C5H5NO5S (P212121): calculated and measured properties

Volume. Calculations give 9.77 Å³/atom with r²SCAN+rVV10. In the lab it is 10.53 Å³/atom (293 K, diffraction).